Mo3Cr (Pm-3n, no. 223)
functional: r2SCAN meta-GGA
remark: without LO-TO splitting
maximum zone-center phonon frequency (no LO-TO splitting): 311 cm-1

ceria (cerium(IV) oxide), (001) biaxial strain, ε = -1%
functional: r2SCAN meta-GGA
remark: without LO-TO splitting
maximum zone-center phonon frequency (no LO-TO splitting): 452 cm-1
lab value: unstrained CeO2 (cubic fluorite, Fm-3m): highest zone-centre phonon = 464 cm⁻¹ (ceramic, 300 K, Raman scattering)

RhGa3 (Pm-3m)
functional: DFT (PBEsol)
remark: without LO-TO splitting
maximum zone-center phonon frequency (no LO-TO splitting): 193 cm-1

PbCd5S6 (R3, no. 146), in the PbCd5Se6 lattice
functional: SevenNet-0 (machine-learned potential)
remark: without LO-TO splitting
maximum zone-center phonon frequency (no LO-TO splitting): 223 cm-1

Ag2Zn5Al (I4/mmm, no. 139)
functional: DFT (PBEsol)
remark: without LO-TO splitting
maximum zone-center phonon frequency (no LO-TO splitting): 255 cm-1

BaCaSe2 (R-3m)
functional: r2SCAN meta-GGA
remark: without LO-TO splitting
maximum zone-center phonon frequency (no LO-TO splitting): 207 cm-1

ordered Rb0.5K0.5S3 (C2/m, no. 12)
functional: r2SCAN meta-GGA
remark: without LO-TO splitting
maximum zone-center phonon frequency (no LO-TO splitting): 675 cm-1

WTiN (P2/m, no. 10)
functional: DFT (PBEsol)
remark: without LO-TO splitting
maximum zone-center phonon frequency (no LO-TO splitting): 636 cm-1

AlB3Sb3As (Pm, no. 6)
functional: r2SCAN meta-GGA
remark: without LO-TO splitting
maximum zone-center phonon frequency (no LO-TO splitting): 594 cm-1

HgSc4Sb4S (R3m, no. 160)
functional: DFT (PBEsol)
remark: without LO-TO splitting
maximum zone-center phonon frequency (no LO-TO splitting): 374 cm-1

Pb3Sn2S4Se (R3m, no. 160)
functional: r2SCAN meta-GGA
remark: without LO-TO splitting
maximum zone-center phonon frequency (no LO-TO splitting): 234 cm-1

AlPS2Se2 (P1)
functional: DFT (PBEsol)
remark: without LO-TO splitting
maximum zone-center phonon frequency (no LO-TO splitting): 515 cm-1